Computed values

According to PBE+U, Cd<sub>4</sub>Fe<sub>6</sub>O<sub>12</sub>Sb (space group #42) has a max. atomic spin moment m<sub>s</sub> of 4.200 μB.
According to DFT (PBEsol), O<sub>4</sub>RuTa (space group #14) has a max. atomic spin moment m<sub>s</sub> of 0.401 μB.
According to DFT (PBE), BaMnPSb (space group #139) has a max. atomic spin moment m<sub>s</sub> of 3.884 μB.
According to DFT (r2SCAN), Ca<sub>2</sub>O<sub>6</sub>Tl<sub>3</sub>V (space group #70) has a max. atomic spin moment m<sub>s</sub> of 0.000 μB.
According to DFT (PBE), Pb<sub>3</sub>TiV (space group #64) has a max. atomic spin moment m<sub>s</sub> of 1.090 μB.
At the DFT (r2SCAN) level, CoO<sub>5</sub>V<sub>2</sub> (space group #9) shows a max. atomic spin moment m<sub>s</sub> of 2.600 μB.
At the PBE+U level, Ba<sub>2</sub>GdO<sub>6</sub>W (space group #139) shows a max. atomic spin moment m<sub>s</sub> of 6.840 μB.
According to optB88-vdW, Na4Mn4PAs3 (space group Pmm2) (spins alternating (100) planes) has a max. atomic spin moment m<sub>s</sub> of 3.218 μB.
At the DFT (PBE) level, SrPdCoBi2 (space group P21/m) shows a max. atomic spin moment m<sub>s</sub> of 1.490 μB.
According to DFT (r2SCAN), SnV3O4F6 (space group Fm-3m) has a max. atomic spin moment m<sub>s</sub> of 1.260 μB.
According to PBE+U, BaF<sub>7</sub>FeNi (space group #5) has a max. atomic spin moment m<sub>s</sub> of 4.410 μB.
At the PBE+U level, Ga<sub>9</sub>GdSr<sub>4</sub> (space group #166) shows a max. atomic spin moment m<sub>s</sub> of 7.080 μB.
According to DFT (PBE), Ba2Ni5Ge4 (space group C2/m) has a max. atomic spin moment m<sub>s</sub> of 0.000 μB.
At the DFT (r2SCAN) level, AlFeLa<sub>2</sub>O<sub>6</sub> (space group #123) (at p = 10 GPa) (remark: doubtful) shows a max. atomic spin moment m<sub>s</sub> of 2.190 μB.
According to hybrid DFT (HSE06), HfSe<sub>4</sub>V (space group #65) (ε_[100] = +2%, uniaxial) (remark: doubtful: the run may have ended in a false, metastable or unconverged electronic or spin state) has a max. atomic spin moment m<sub>s</sub> of 1.757 μB.
At the DFT-LDA level, lacunar spinel AlMo<sub>4</sub>S<sub>8</sub> (space group #216) ((001)-plane biaxial strain: +1.5%, cell clamped out of plane) shows a max. atomic spin moment m<sub>s</sub> of 0.001 μB.
According to DFT (PBE), IrLi<sub>4</sub>O<sub>6</sub>Ru (space group #5) ((010)-plane biaxial strain: +2.4%, cell clamped out of plane) has a max. atomic spin moment m<sub>s</sub> of 1.653 μB, an elastic strain energy of 5.853 meV/atom and an average in-plane stress (tensile positive) of 4.499 GPa.
At the hybrid DFT (HSE06) level, alpha-MnTe (space group P63/mmc) shows a max. atomic spin moment m<sub>s</sub> of 4.396 μB. Experiment gives it an ordered moment of 5 μB (NiAs type, for Mn).
At the PBE+U level, CrF<sub>5</sub>Fe (space group #2) shows a max. atomic spin moment m<sub>s</sub> of 3.790 μB.
According to DFT (PBE), ordered Cr<sub>2</sub>S<sub>1.5</sub>Se<sub>1.5</sub> (space group #146) (ε_[0001] = -0.8%, uniaxial) has a max. atomic spin moment m<sub>s</sub> of 3.168 μB.
At the AM05 level, ZrNi3 (space group Pm-3m) (on the lattice of TiNi3) shows a max. atomic spin moment m<sub>s</sub> of 0.000 μB.
At the DFT-LDA level, Ni2SiO4 (space group Fd-3m) (spins ferromagnetic) shows a max. atomic spin moment m<sub>s</sub> of 1.535 μB. Measurements on Ni2SiO4 (Pnma) find an ordered moment of 2.08 μB (for Ni, the larger of two sites' moments, at 2 K, by neutron diffraction, on a powder).
According to DFT (r2SCAN), Co2Ni9ZnO16 (space group P-4m2) has a max. atomic spin moment m<sub>s</sub> of 2.890 μB.
At the LAK level, rhombohedral BiFeO<sub>3</sub> shows a max. atomic spin moment m<sub>s</sub> of 4.030 μB. When BiFeO3 (R3c) is measured, the ordered moment is 3.9 μB (for Fe, give or take 0.2, including the spin that spreads onto neighbouring oxygen, at 5 K, by inelastic neutron scattering, on a single crystal).